Calculated properties

Cu₂ScAlO₄ in P-3m1, absolute temperature 600 K
functional: DFT-r2SCAN
a-axis phonon thermal conductivity κph: 6.8 W m⁻¹ K⁻¹
κL along b: 6.8 W m⁻¹ K⁻¹
κph ∥ c: 11 W m⁻¹ K⁻¹

rhodochrosite (MnCO3) in R-3c, at 300 K
functional: r²SCAN+U
a-axis phonon thermal conductivity κph: 6.7 W m⁻¹ K⁻¹
κL along b: 6.7 W m⁻¹ K⁻¹
κph ∥ c: 6.6 W m⁻¹ K⁻¹
experiment: thermal conductivity = 3.85 W/(m K) (polycrystal, 97% dense, 304 K, measured on a machined disk)

NdAlGe2O7 in P21/c, at 300 K
functional: DFT-r2SCAN
a-axis phonon thermal conductivity κph: 5.7 W m⁻¹ K⁻¹
κL along b: 7.5 W m⁻¹ K⁻¹
κph ∥ c: 5.3 W m⁻¹ K⁻¹

211 MAX phase Ta₂AlC, absolute temperature 600 K
functional: DFT-r2SCAN
remark: metallic, and in good metals electrons carry most of the heat; by r2SCAN, their part is 55 W/(m K) at 300 K; the lattice part leaves out scattering by electrons, so may be too high
a-axis phonon thermal conductivity κph: 22 W m⁻¹ K⁻¹
κL along b: 22 W m⁻¹ K⁻¹
κph ∥ c: 9.7 W m⁻¹ K⁻¹

Er3Cu3Sb4 in I-43d, at 600 K
functional: DFT-r2SCAN
phonon thermal conductivity (κph): 1.0 W m⁻¹ K⁻¹
lattice thermal conductivity κl in the absence of isotopic disorder: 1.0 W m⁻¹ K⁻¹
lattice thermal conductivity of a polycrystal with 100 nm grains: 0.83 W m⁻¹ K⁻¹
lattice heat diffusivity: 0.53 mm²/s
volumetric heat capacity at constant volume: 1.92 MJ/(m³ K)
Cv-weighted anharmonic phonon linewidth as % of frequency: 3.1

Ca₃CuRhO₆ in C2/c, absolute temperature 300 K
functional: DFT-r2SCAN
a-axis phonon thermal conductivity κph: 4.0 W m⁻¹ K⁻¹
κL along b: 2.7 W m⁻¹ K⁻¹
κph ∥ c: 4.6 W m⁻¹ K⁻¹

Ba₃SrS₄ in Cmmm, absolute temperature 300 K
functional: r²SCAN+rVV10
a-axis phonon thermal conductivity κph: 5.5 W m⁻¹ K⁻¹
κL along b: 4.8 W m⁻¹ K⁻¹
κph ∥ c: 5.9 W m⁻¹ K⁻¹

TcCl3 in C2/m, at 300 K
functional: r²SCAN+rVV10
phonon thermal conductivity (κph): 7.4 W m⁻¹ K⁻¹
lattice thermal conductivity κl in the absence of isotopic disorder: 7.5 W m⁻¹ K⁻¹
lattice thermal conductivity of a polycrystal with 100 nm grains: 4.6 W m⁻¹ K⁻¹
lattice heat diffusivity: 4.2 mm²/s
volumetric heat capacity at constant volume: 1.75 MJ/(m³ K)
Cv-weighted anharmonic phonon linewidth as % of frequency: 0.93

Ca₅As₄P₄ in C2/m, absolute temperature 600 K
functional: DFT-r2SCAN
a-axis phonon thermal conductivity κph: 1.5 W m⁻¹ K⁻¹
κL along b: 1.6 W m⁻¹ K⁻¹
κph ∥ c: 1.8 W m⁻¹ K⁻¹

Ba₂Y₂O₅ in C2/m, absolute temperature 600 K
functional: DFT-r2SCAN
phonon thermal conductivity (κph): 2.5 W m⁻¹ K⁻¹
lattice thermal conductivity κl in the absence of isotopic disorder: 2.5 W m⁻¹ K⁻¹
lattice thermal conductivity of a polycrystal with 100 nm grains: 2.0 W m⁻¹ K⁻¹
lattice heat diffusivity: 1.1 mm²/s
volumetric heat capacity at constant volume: 2.29 MJ/(m³ K)
Cv-weighted anharmonic phonon linewidth as % of frequency: 6.8

hafnium titanate (HfTiO₄) in P2/c, absolute temperature 300 K
functional: DFT-r2SCAN
a-axis phonon thermal conductivity κph: 5.3 W m⁻¹ K⁻¹
κL along b: 3.6 W m⁻¹ K⁻¹
κph ∥ c: 5.9 W m⁻¹ K⁻¹

barium hexathiohypodiphosphate (Ba₂P₂S₆) in P2₁/c, absolute temperature 300 K
functional: r²SCAN+rVV10
a-axis phonon thermal conductivity κph: 1.4 W m⁻¹ K⁻¹
κL along b: 1.1 W m⁻¹ K⁻¹
κph ∥ c: 1.8 W m⁻¹ K⁻¹

Ca3B2N4 in Pnnm, at 300 K
functional: DFT-r2SCAN
phonon thermal conductivity (κph): 1.6 W m⁻¹ K⁻¹
lattice thermal conductivity κl in the absence of isotopic disorder: 1.6 W m⁻¹ K⁻¹
lattice thermal conductivity of a polycrystal with 100 nm grains: 1.4 W m⁻¹ K⁻¹
lattice heat diffusivity: 0.77 mm²/s
volumetric heat capacity at constant volume: 2.06 MJ/(m³ K)
Cv-weighted anharmonic phonon linewidth as % of frequency: 4.4

CuAl₃P₂Se₂ in P-4m2, absolute temperature 300 K
functional: DFT-r2SCAN
a-axis phonon thermal conductivity κph: 12 W m⁻¹ K⁻¹
κL along b: 12 W m⁻¹ K⁻¹
κph ∥ c: 4.8 W m⁻¹ K⁻¹

MnInAlTe₄ in I-4, absolute temperature 300 K
functional: r²SCAN+rVV10
phonon thermal conductivity (κph): 3.5 W m⁻¹ K⁻¹
lattice thermal conductivity κl in the absence of isotopic disorder: 3.6 W m⁻¹ K⁻¹
lattice thermal conductivity of a polycrystal with 100 nm grains: 1.9 W m⁻¹ K⁻¹
lattice heat diffusivity: 3.0 mm²/s
volumetric heat capacity at constant volume: 1.19 MJ/(m³ K)
Cv-weighted anharmonic phonon linewidth as % of frequency: 1.2

MnRh₂O₄ in Fd-3m, absolute temperature 600 K
functional: r²SCAN+U
phonon thermal conductivity (κph): 19 W m⁻¹ K⁻¹
lattice thermal conductivity κl in the absence of isotopic disorder: 19 W m⁻¹ K⁻¹
lattice thermal conductivity of a polycrystal with 100 nm grains: 11 W m⁻¹ K⁻¹
lattice heat diffusivity: 5.7 mm²/s
volumetric heat capacity at constant volume: 3.33 MJ/(m³ K)
Cv-weighted anharmonic phonon linewidth as % of frequency: 0.83